Computed values

1. GeSb2Se2Te2 (I-4m2): AM05 volume 28.7 Å³ per atom
2. N4TaW3 (Amm2), +1% biaxial strain in the (001) plane: r2SCAN volume 10.5 Å³ per atom
3. ordered Sn0.5Si0.5O2 (C2): SevenNet-0 (machine-learned potential) volume 18.4 Å³ per atom
4. ordered WS1.5Te0.5 (Imm2), +0.5% uniaxial strain along [100]: PET-OMat-S+D3(BJ) (machine-learned potential) volume 19.6 Å³ per atom
5. tetrafluorogermane (GeF4) (I4/mmm): PET-OMat-S+D3(BJ) (machine-learned potential) volume 12.8 Å³ per atom [lab value: GeF4 (I-43m): volume 16.50 Å³/atom (diffraction)]
6. AlC2Cr4Sn (P-6m2), +1.2% biaxial strain in the (0001) plane: PBEsol volume 11.8 Å³ per atom
7. CMoNNb (R3m), -2% biaxial strain in the (0001) plane: PET-OMat-S (machine-learned potential) volume 10.7 Å³ per atom
8. In2Ni5TmV4 (P4/mbm): PBE volume 14.8 Å³ per atom
9. AgAl2Cu (R3m), -2% biaxial strain in the (11-20) plane: EAM (force field) volume 15.4 Å³ per atom
10. iron palladium (FePd) (Pm-3m): EAM (force field) (remark: not the ground state) volume 13.1 Å³ per atom
11. Ge4Ru3Si (P3m1): PBEsol volume 17.5 Å³ per atom
12. rock-salt caesium fluoride (Fm-3m): LDA volume 24.4 Å³ per atom [lab value: volume 27.11 Å³/atom (diffraction)]
13. willemite-II trisilicon tetranitride, +2% biaxial strain in the (001) plane: PBE volume 9.9 Å³ per atom [lab value: unstrained Si3N4 (P63/m): volume 10.40 Å³/atom (295 K, diffraction)]
14. Al3Co2Sm (P6/mmm): SevenNet-l3i5 (machine-learned potential) volume 16.1 Å³ per atom
15. Tl2CdSnTe4 (I-42m), +0.75% uniaxial strain along [110]: PBE volume 34.6 Å³ per atom [lab value: unstrained Tl2CdSnTe4 (I-42m): volume 32.02 Å³/atom (175 K, diffraction)]
16. Al3B2P3Sb2 (R3m), at 4 GPa: PBE volume 19.1 Å³ per atom
17. NiPdSn2 (Pmn2_1): PBEsol volume 17.7 Å³ per atom
18. Ta4AlC3 (P63/mmc): r2SCAN volume 12.8 Å³ per atom [lab value: volume 12.64 Å³/atom (293 K, diffraction)]
19. B3InN4 (Imm2): r2SCAN+D3(BJ) volume 11.4 Å³ per atom
20. AsPd2 (Cmc2_1), +1.5% biaxial strain in the (001) plane: SevenNet-0 (machine-learned potential) volume 16.3 Å³ per atom [lab value: unstrained AsPd2 (Cmc21): volume 14.98 Å³/atom (diffraction)]
21. TaNbMoP3 (R3): SevenNet-0 (machine-learned potential) volume 15.5 Å³ per atom
22. GdHgMgPt (F-43m), at 1.5 GPa: MACE-MPA-0 (machine-learned potential) volume 21.0 Å³ per atom
23. O2SnZn (P4mm): PBE+D3(BJ) volume 16.8 Å³ per atom
24. GaO4V2 (Fd-3m), -2% biaxial strain in the (110) plane: PET-MAD-S 1.6 (machine-learned potential) volume 9.9 Å³ per atom